Q: What does GGA-PBE give for a (11-20) slab of B2AsSb (space group P3m1) (3.6 Å thick layer)?
A: The EA is 4.27 eV.

Task: estimate the GGA-PBE result for RbC8 (rubidium graphite) (space group P6/mmm).
Answer: density of states within about 0.2 eV of the Fermi energy 0.240 states/eV per atom, isotropic shear modulus μ (Hill approximation) 66.72 GPa, VRH-averaged elastic modulus E 162.4 GPa, second-order elastic constant C11 586.9 GPa, second-order elastic constant C12 82.13 GPa and second-order elastic constant C13 16.38 GPa

Task: estimate the MACE-MPA-0 (machine-learned potential) result for SnSi2HfO8 (space group Pmmm).
Answer: bulk modulus B 227 GPa

Task: estimate the r²SCAN result for a (110) slab of CaF2-type platinum dialuminide (12.6 Å thick layer).
Answer: workfunction 4.57 eV

Task: estimate the GGA-PBE result for a (001) slab of rock-salt tantalum(IV) carbide (space group Fm-3m) (17.9 Å thick layer).
Answer: workfunction 3.60 eV
When it is measured, the work function is 4.3 eV ((001) face, experiment quoted from Aizawa).

Task: estimate the revPBE result for a (11-20) slab of layered MoLiO2 (space group R-3m) (8.3 Å thick layer).
Answer: density of states within about 0.2 eV of the Fermi energy 0.316 states/eV per atom

Task: estimate the PET-OMAD-S (machine-learned potential) result for a (10-10) slab of SiNb2N3 (space group P-3m1) (9.9 Å thick layer).
Answer: surface energy γ 1.37 J/m2

Q: What does GGA-PBEsol give for ZnSiO3 (space group C2/m)?
A: The bulk modulus B is 180 GPa.
In experiments on ZnSiO3 (ilmenite), the bulk modulus is 216 GPa (K' assumed 4, static compression XRD).

Q: What does MACE-MPA-0 (machine-learned potential) give for Sc2InGaN4 (space group I4/mmm)?
A: The isotropic shear modulus μ (Hill approximation) is 112.0 GPa, the VRH-averaged elastic modulus E is 279.4 GPa and the energy relative to the composition-weighted average of ScInN2 and ScGaN2 in their P4/mmm forms is 3.342 meV per atom.

Task: estimate the WC result for a (11-20) slab of AlGa2As3 (space group P3m1) (6.0 Å thick layer) (remark: doubtful: it includes the strain energy of another functional's geometry).
Answer: surface energy γ 0.80 J/m2

Q: What does r²SCAN give for the point defect N_C (site 3 of 4) in Sn2Si3C4Ge (space group Cm) (site fraction 1/12)?
A: The energy of substitution is 0.29 eV.

Task: estimate the LDA result for a (10-10) slab of CrTiP (space group P-62m) (22.0 Å thick layer) (remark: doubtful).
Answer: density of states within about 0.2 eV of the Fermi energy 0.642 states/eV per atom

Q: What does PET-MAD-S 1.6 (machine-learned potential) give for the (110) surface of RuAl2 (space group I4/mmm) (13.3 Å film)?
A: The surface energy γ is 1.87 J/m2.

Task: estimate the GGA-PBE result for the point defect As_Ge in zinc-blende SiGe (space group F-43m) (with 12.5% arsenic) (remark: doubtful).
Answer: cell spin magnetic moment 0.079 Bohr magnetons and largest single-site spin moment (m_max) 0.002 Bohr magnetons

Task: estimate the LDA result for a 2D sheet of SnHfS4 (space group P2/m) (number of layers: 1).
Answer: calculated min. direct gap 0.835 eV

Task: estimate the B3LYP result for a (100) slab of TiGeO4 (space group Cmmm) (12.8 Å thick layer).
Answer: calculated min. direct gap 3.512 eV

Q: What does SCAN give for SnGeBiSb3Te8 (space group Pm) (remark: doubtful: it includes the strain energy of another functional's geometry)?
A: The energy relative to the composition-weighted average of Ge2BiSb3Te8 and Sn2BiSb3Te8 in their Pm forms is 5.128 meV per atom.

Q: What does r²SCAN give for AgCuLiTeS3I (space group P1)?
A: The effective mass of electrons is 0.41 m_e.

Task: estimate the SevenNet-l3i5 (machine-learned potential) result for the point defect Vac_In⁰ (site 1 of 2) in GaIn2Sb3 (space group P3m1) (24-atom supercell, elemental reference states).
Answer: energy of formation 1.17 eV

Task: estimate the GGA-PBE result for BAlN2 (space group Pmn2_1).
Answer: calculated bandgap energy 4.14 eV

Task: estimate the r²SCAN+D4 result for a 2D sheet of SO6I2 (space group C2/c) (number of layers: 1).
Answer: EA 5.28 eV

Task: estimate the PW91 result for a (100) slab of NbTaAsP (space group Imm2) (10.1 Å thick layer).
Answer: density of states within about 0.2 eV of the Fermi energy 0.565 states/eV per atom

Task: estimate the r²SCAN+D3(BJ) result for the (100) surface of SnP (space group I4mm) (11.5 Å film).
Answer: density of states within about 0.2 eV of the Fermi energy 0.290 states/eV per atom

Q: What does r²SCAN give for the (11-20) surface of ScGaAlN3 (space group P3m1) (9.7 Å film)?
A: The surface energy γ is 1.66 J/m2.